Sr2Sb2O2Se3 (C2/m) / r²SCAN / mean atomic volume: 24.0 Å3/atom [lab value: Sr2Sb2O2Se3 (P21/c): volume = 24.05 Å³/atom (295 K, diffraction)]
heterosite FePO4 / r2SCAN+U / mean atomic volume: 11.1 Å3/atom [lab value: volume = 11.32 Å³/atom (diffraction)]
Rb2PdS6 (P42/m) / r2SCAN+rVV10 / mean atomic volume: 25.3 Å3/atom
Ba2Ru3In (R-3m) / r²SCAN / mean atomic volume: 22.2 Å3/atom
TmPd2Pb (Fm-3m) / GGA-PBE / mean atomic volume: 20.1 Å3/atom
SBr7B (R3m) / r2SCAN+D4 / mean atomic volume: 33.7 Å3/atom
IrHgTe2Cl (Pc) / r2SCAN+rVV10 / mean atomic volume: 24.0 Å3/atom
Co2Mg4GeO8 (P4/nmm) / r2SCAN+U / mean atomic volume: 10.0 Å3/atom
LaYbO3 (Pnma) / r²SCAN / mean atomic volume: 14.8 Å3/atom [lab value: LaYbO3 (Pna21): volume = 14.65 Å³/atom (diffraction)]
LiRhPb intermetallic (Pnma) / r²SCAN / mean atomic volume: 17.4 Å3/atom
La3HfSb5 (P63/mcm) / r2SCAN+rVV10 / mean atomic volume: 28.3 Å3/atom
lithium iron osmium oxide (Li2Fe3OsO8) (Cc) / r2SCAN+U / mean atomic volume: 10.4 Å3/atom
molybdenum oxide (MoO3) (Cmcm) / r2SCAN+rVV10 / mean atomic volume: 13.9 Å3/atom [lab value: MoO3 (Pnma): volume = 12.69 Å³/atom (diffraction)]
ScPtGa4 intermetallic (Cmcm), ISPIN = 1 / r²SCAN / mean atomic volume: 17.2 Å3/atom
La2RuIrC4 (Pc) / r²SCAN / mean atomic volume: 15.1 Å3/atom
LiPO2F2 (P-42_1m) / rev-vdW-DF2 / mean atomic volume: 13.2 Å3/atom
Ge2RuI6 (C2/m) / r²SCAN / mean atomic volume: 36.2 Å3/atom
Eu2BrClF2 (P4mm) / r²SCAN / mean atomic volume: 20.5 Å3/atom
silver nickel fluoride (AgNiF3) (Imm2) / r2SCAN+U / mean atomic volume: 12.6 Å3/atom
SbTeI (C2/m) / r2SCAN+rVV10 / mean atomic volume: 35.7 Å3/atom [lab value: volume = 34.63 Å³/atom (diffraction)]
sodium zirconium chloride (Na2ZrCl6) (R-3) / HSE06+D3 / mean atomic volume: 24.8 Å3/atom
TlInO2F2 (F222) / r²SCAN / mean atomic volume: 13.4 Å3/atom
ErAsTe (Pnma) / r²SCAN / mean atomic volume: 24.7 Å3/atom [lab value: volume = 24.27 Å³/atom (153 K, diffraction)]
nickel platinum oxide (NiPtO3) (R3c) / r2SCAN+U / mean atomic volume: 10.4 Å3/atom
cesium platinum iodide (Cs2PtI4) (P4/mmm) / r²SCAN / mean atomic volume: 51.6 Å3/atom
strontium nickel ruthenium oxide (Sr2NiRuO6) (I4/m) / r2SCAN+U / mean atomic volume: 12.0 Å3/atom
niobium gold beryllium germanide (Nb5AuBeGe) (Fmmm) / r²SCAN / mean atomic volume: 16.4 Å3/atom
Fe3Mn3Si2P (P-62m) / r²SCAN / mean atomic volume: 11.8 Å3/atom
cesium sodium selenide (CsNaSe) (P4/nmm) / r2SCAN+rVV10 / mean atomic volume: 32.8 Å3/atom [lab value: volume = 33.56 Å³/atom (diffraction)]
strontium nickel oxide (Sr3Ni4O12) (P-6m2) / r2SCAN+U / mean atomic volume: 12.5 Å3/atom
manganese iron chloride (MnFeCl4) (P-42_1m) / r2SCAN+U / mean atomic volume: 22.2 Å3/atom
SnTi4B4S (P-6m2) / r²SCAN / mean atomic volume: 11.8 Å3/atom